Compound  Symmetry  System  Method  Remark  Result  expt.
V2W5Mo5  C2/m  neutral V vacancy, 36-atom cell, from the pure elements  r2SCAN meta-GGA  -  defect formation energy 4.16 eV  -
ordered Mg0.8Zn0.2Rh(110) surface  P4/mmm  4.3 Å thin film  DFT (PBEsol)  -  electronic density of states near the Fermi level (within about 0.2 eV) 1.478 states/eV per atom  -
HfZrInAl intermetallic  P4mm  neutral native Hf interstitial (Hf_i), supercell of 32 atoms  DFT (PBEsol)  -  electronic density of states near the Fermi level (within about 0.4 eV) 0.674 states/eV per atom  -
In4N2PAs  P1  N-site O (ON) (site 1 of 2), substituted fraction x = 1/8  HSE06 hybrid DFT  -  substitutional energy -2.88 eV  -
Fe3Ir intermetallic  Pmmn  (100) face, 6.0 Å thin film  HISS  doubtful: the result may owe much to the strain of another method's geometry  work function 4.88 eV  -
PtAu intermetallic  Cmmm  (100) face, 5.6 Å thin film  r2SCAN+SOC  doubtful  electronic density of states near the Fermi level (within about 0.2 eV) 0.765 states/eV per atom  -
Fe2Pd8Pt  C2/m  -  MACE-MPA-0 (machine-learned potential)  -  E_f -0.09 eV/atom  -
hafnium titanium nitride HfTi2N  Cmmm  Ti-site Si (SiTi), substituted fraction x = 1/18  WC  -  electronic density of states near the Fermi level (within about 0.4 eV) 0.590 states/eV per atom  -
ordered Sr0.8Ca0.2O  I4/m  -  DFT-LDA  doubtful: it includes the strain energy of another functional's geometry  E_f -3.13 eV/atom  -
beryllium mercury sulfide Be3HgS4  P-43m  -  LMBJ  -  average electron effective mass 0.26 mₑ  -
Y3IrNi2Al3 intermetallic  P31m  neutral Ni on the Y site (NiY), vs. pure elements, 27 atoms/cell  r2SCAN meta-GGA  -  defect formation energy 2.36 eV  -
Mg3Zr4  P63/m  Sn substituting for Mg, 1 in 12  DFT-LDA  -  electronic density of states near the Fermi level (within about 0.4 eV) 0.851 states/eV per atom  -
ytterbium palladium silicide YbPd2Si  Pnma  (010) face, 6.9 Å thin film  r2SCAN meta-GGA  -  work function 3.91 eV  -
stannite Cu2CdSnS4  I-42m  -  PBEsol+D3(BJ)  -  theoretical largest energy gap near the Fermi level 0.418 eV; theoretical E_LUMO − E_HOMO 0.000 eV  band gap = 1.45 eV
ZnSiO3  Ibam  Si-site Ni (NiSi), substituted fraction x = 1/8  DSH  -  theoretical E_LUMO − E_HOMO 3.569 eV; M_tot per cell 4 μB; maximum local spin moment 2.400 μB  -
TiPd9Al2 intermetallic  P4/mmm  neutral Ti monovacancy (VTi), vs. pure elements, 48 atoms/cell  HSE06 hybrid DFT  doubtful: it includes the strain energy of another functional's geometry  defect formation energy 3.56 eV  -
hafnium zirconium tantalum selenide HfZrTaSe6  Cm  -  r2SCAN+rVV10  -  electronic density of states near the Fermi level (within about 0.4 eV) 0.338 states/eV per atom  -
rutile GeO2  P42/mnm  Ge-site Ir (IrGe), substituted fraction x = 1/8  r2SCAN+D3(BJ)  -  M_tot per cell 1 μB; maximum local spin moment 0.532 μB  -
ScAgCuIn intermetallic  F-43m  -  optB88-vdW  -  electronic density of states near the Fermi level (within about 0.4 eV) 0.395 states/eV per atom  -
potassium lanthanum tantalum oxide KLa2TaO6  R3  Ta-site W (WTa), substituted fraction x = 1/4  r2SCAN meta-GGA  -  M_tot per cell 1 μB; maximum local spin moment 0.435 μB  -
LaAgZn2  Fm-3m  -  HSEsol  -  electronic density of states near the Fermi level (within about 0.4 eV) 0.376 states/eV per atom  -
Sc3RuPt2  P4/mmm  (110) surface, 9.3 Å film  HSE06 hybrid DFT  doubtful: it includes the strain energy of another functional's geometry  γ_surf 1.67 J/m^2  -
D022 WNi3  -  -  optB86b-vdW  doubtful: it includes the strain energy of another functional's geometry  E_f -0.09 eV/atom  -
Rh8Cu intermetallic  I4/mmm  (110) face, 11.3 Å thin film  HSE06 hybrid DFT  -  electronic density of states near the Fermi level (within about 0.2 eV) 0.953 states/eV per atom  -